Benchmark for Ni5(TeO3)4Cl2 (C2/c)

Volume: measured: 14.85 Å³/atom (diffraction) | calculated: r2SCAN+U+rVV10 14.59 Å³/atom